Simulation summary

According to PBEsol, the (101) surface of Nb5WMn4 (space group P4/mmm) (12.0 Å film) has a DOS within ~0.2 eV of E_F of 0.743 states/eV per atom, a spin polarization near the Fermi level of -3.46 % and a largest local magnetic moment (spin contribution) of 3.550 μB. According to r2SCAN+SOC, the (100) facet of RhSn4 intermetallic (space group P4/nbm, tetragonal) (12.6 Å film) (remark: doubtful: it includes the strain energy of another functional's geometry) has a surface energy σ of 0.9 J/m². At the HSE06 level, the (010) facet of Zn2Ag2TeO6 (space group C2/m, monoclinic) (9.2 Å film) shows an average distance from each atom to its closest neighbor of 1.998 Å, a film thickness (nucleus to nucleus) of 7.525 Å and a shortest nearest-neighbor distance of 1.905 Å. At the r²SCAN level, Ge substituting for W in WP2 (space group Cmc21) (1 in 12) shows a length of lattice vector a of 3.222 Å, a unit cell dimension b of 11.23 Å, a c of 4.992 Å, a ⟨d_NN⟩ (dopant site, 7-fold coordination) of 2.628 Å and a relative change in volume per atom of 1.732 %. At the PBEsol level, a neutral Ga vacancy defect (site 5 of 5) in Ga5InAs5Sb (space group Pm, monoclinic) (24-atom cell, from the pure elements) (remark: doubtful) shows an E_form of 2.1 eV. According to r²SCAN, Ti4Ni2O (titanium nickel oxide) (space group Fd-3m, cubic) has an enthalpy of formation of -1.2 eV atom⁻¹. At the HISS level, a neutral vanadium vacancy defect in VSnS4 (vanadium tin sulfide) (space group Imma, orthorhombic) (36-atom cell) shows a net spin magnetic moment per cell of 1.001 μB and a largest local magnetic moment (spin contribution) of 1.083 μB. According to HSE06, titanite-type CaGe2O5 (space group C2/c, monoclinic) has a calculated width of the largest electronic gap close to E_F of 4.609 eV and a calculated occupied-unoccupied gap of 4.609 eV. At the OFR2 level, Pt replacing Ir in Ir4InSe8 (iridium indium selenide) (space group I-4m2, tetragonal) (1 in 8) shows a DOS within ~0.4 eV of E_F of 0.445 states/eV per atom. At the mBEEF level, the (110) facet of K2OsBr6 (potassium osmium bromide) (space group C2/m, monoclinic) (17.6 Å film) shows an ionization potential of 5.7 eV. According to HISS, the (001) facet of CaLa4Te5 (calcium lanthanum telluride) (space group I4/mmm, tetragonal) (16.0 Å film) (remark: doubtful: it includes the strain energy of another functional's geometry) has a surface energy σ of 0.4 J/m². At the r²SCAN level, N replacing O (next to 1 Mg and 3 Sn) in MgSnO2 (magnesium tin oxide) (space group Ama2, orthorhombic) (1 in 16) shows a net spin magnetic moment per cell of 1 μB and a largest local magnetic moment (spin contribution) of 0.272 μB. At the r2SCAN+D3(BJ) level, a neutral Mo vacancy defect (site 2 of 4) in Mo2S3Se (space group R3m, rhombohedral) (36-atom cell) shows a mean outward relaxation of the nearest neighbours around the defect of -0.003 Å and a maximum host-atom displacement Δr_max of 0.131 Å. According to HSE06, the (100) facet of YPd7Si2 (yttrium palladium silicide) (space group I4/mmm, tetragonal) (4.0 Å film) has a work function of 4.2 eV. At the HSE06 level, the (110) surface of ScAuZnAl (space group F-43m) (11.4 Å film) shows a work function of 4.2 eV. According to mBEEF, a neutral I vacancy defect (site 2 of 2) in NbCs2ClI5 (space group I4mm, tetragonal) (36-atom cell, from the pure elements) (remark: doubtful: it includes the strain energy of another functional's geometry) has an E_form of 1.5 eV. According to LDA, SrCoSi (strontium cobalt silicide) (space group P4/nmm, tetragonal) (remark: doubtful: it includes the strain energy of another functional's geometry) has an enthalpy of formation of -0.5 eV atom⁻¹. At the vdW-DF3-opt2 level, the (100) facet of Pt4Ag intermetallic (space group I4/m, tetragonal) (9.4 Å film) (remark: doubtful: it includes the strain energy of another functional's geometry) shows a surface energy σ of 2.2 J/m². According to HSE06, a film with its surfaces parallel to the (111) planes of Pt (about 9 Å thick, with Pd for the outermost Pt) has a calculated bandgap of 0.0 eV. According to LDA, BaSrMn2F12 (barium strontium manganese fluoride) (space group R-3m, rhombohedral) (remark: doubtful: it includes the strain energy of another functional's geometry) has an enthalpy of formation of -3.2 eV atom⁻¹. According to PBEsol+DMFT, BaCrS3 (barium chromium sulfide) (space group P6_3/mmc, hexagonal) has a largest long-lived d-shell local moment in the paramagnetic state of 1.995 μB, a max. d-shell μ_inst of 2.561 μB and a m*/m_band of 2.595. At the PET-OMat-S (machine-learned potential) level, CoAu2CuSn4 (space group P3m1) shows a minimum optical phonon frequency ω_min at the Γ point (imaginary modes negative) of 46.04 cm⁻¹. At the r²SCAN level, the (001) facet of Ta6WMo5 intermetallic (space group Immm, orthorhombic) (20.3 Å film) shows an average distance from each atom to its closest neighbor of 2.759 Å, a film thickness (nucleus to nucleus) of 18.14 Å and a shortest nearest-neighbor distance of 2.708 Å. At the LDA level, chalcopyrite CuBS2 shows a calculated width of the largest electronic gap close to E_F of 1.722 eV and a calculated occupied-unoccupied gap of 1.722 eV. In the lab, CuBS2 (I-42d) shows an optical gap of 3.61 eV (at an unstated temperature, by diffuse reflectance, on a powder).